First-principles data

Compound & Symmetry & System & Method & Remark & Highest optical phonon frequency at Γ [cm-1] & lab value \\
\hline
monoclinic Pb6OTe5 & C2/m & - & SevenNet-0 (machine-learned potential) & without LO-TO splitting & 325 & - \\
TiSTe & - & 2D form, both in-plane lattice constants changed by +2% & GGA-PBE & without LO-TO splitting & 329 & - \\
CoCl2 & - & 2D form, both in-plane lattice constants changed by +3.6% & GGA-PBE & without LO-TO splitting & 226 & - \\
TiHfCN & P4/mmm & +2% biaxial strain in the (001) plane & GGA-PBE & without LO-TO splitting & 584 & - \\
ordered Hf0.5Zr0.5S2 & - & 2D form, ε = +2.4% along the shortest lattice translation, zero transverse strain & MACE-MPA-0 (machine-learned potential) & without LO-TO splitting & 308 & - \\
B1 PbTe & - & +2.4% uniaxial deformation along [001] & GGA-PBEsol & without LO-TO splitting & 46 & unstrained PbTe (rock salt, Fm-3m): highest zone-centre phonon 18 cm⁻¹ (5 K, optical spectroscopy) \\
LaPd2Ga3 & P6/mmm & - & PET-OMat-S (machine-learned potential) & without LO-TO splitting & 224 & - \\
monoclinic Sn6SSe2Te3 & C2 & - & PET-OMAD-S (machine-learned potential) & without LO-TO splitting & 145 & - \\
AlCu & P-6m2 & - & vdW-DF2 & without LO-TO splitting & 281 & - \\
1T-TiTe2 & P-3m1 & - & PBE+D3(BJ) & without LO-TO splitting & 282 & - \\
wurtzite InSb & P63mc & +3% (11-20) biaxial strain & PET-OMat-S (machine-learned potential) & without LO-TO splitting & 156 & unstrained InSb (zincblende, F-43m): highest zone-centre phonon 179.6 cm⁻¹ (300 K, polarized micro-Raman) \\
trigonal ScGa3O6 & P-3m1 & - & GGA-PBE & without LO-TO splitting & 638 & - \\
orthorhombic ordered Ge0.5Si0.5O2 & Cmmm & uniaxially strained by +2.4% along [001], zero transverse strain & GGA-PBEsol & without LO-TO splitting & 850 & - \\
stishovite (SiO2) & P42/mnm & shear strain of +1.5% between the [110] and [001] directions & GGA-PBEsol & doubtful: differences from other cells or methods may come from unequal k-meshes, smearings or other settings; without LO-TO splitting & 926 & unstrained SiO2 (P42/mnm): highest zone-centre phonon 966.2 cm⁻¹ (Raman) \\
trigonal ordered Cd0.5Zn0.5Te & P3m1 & -1.5% (0001) biaxial strain & GGA-PBEsol & without LO-TO splitting & 179 & - \\
rhombohedral BiInAsSb & R3m & - & MACE-MPA-0 (machine-learned potential) & without LO-TO splitting & 122 & - \\
trigonal HfTe2 & P-3m1 & - & PBE+D3(BJ) & without LO-TO splitting & 185 & - \\
monoclinic CuZn3O4 & Cm & - & MACE-MPA-0 (machine-learned potential) & without LO-TO splitting & 496 & - \\
monoclinic MgCu3O4 & Pm & - & SevenNet-l3i5 (machine-learned potential) & without LO-TO splitting & 523 & - \\
SnGeS2 & Cm & - & r2SCAN meta-GGA & doubtful: it relaxed to a cell whose proportions differ from the given one's by over 8%; without LO-TO splitting & 255 & - \\
tetragonal Mg7S5Se2 & I-4m2 & - & GGA-PBEsol & without LO-TO splitting & 397 & - \\
trigonal HfS2 & P-3m1 & lattice parameters set to HfSe2 values & rev-vdW-DF2 & without LO-TO splitting & 302 & unstrained HfS2 (P-3m1): highest zone-centre phonon 336 cm⁻¹ (single crystal, Raman scattering) \\
CrTiN2 & P4/mmm & - & GGA-PBE & without LO-TO splitting & 531 & - \\
GaAl2As3 & Cmcm & - & PET-OMat-S (machine-learned potential) & without LO-TO splitting & 336 & - \\